Calculated properties

[PBEsol] CdSe (space group Cmc21): K_0 = 52 GPa; vs experiment: CdSe (wurtzite, P63mc): bulk modulus = 53 GPa
[r²SCAN] MoVC (space group P3m1), lattice fixed to that of TaVC: C13 = 85.16 GPa, C33 = 342.2 GPa, C44 = 92.67 GPa, direction-averaged Drude plasma frequency = 4.991 eV, ω_p (basal plane) = 4.764 eV, ħω_p,c = 5.416 eV
[PBEsol] BeSO4 (space group I-4), -2% biaxial strain in the (001) plane: Hill-averaged shear modulus G_H = 34.67 GPa, modulus of elasticity (Hill average) = 78.37 GPa, C11 = 82.90 GPa, C12 = -18.99 GPa, C13 = 29.32 GPa
[r²SCAN] fluorite-type PtIn2: room-temperature resistivity = 5.7 μΩ·cm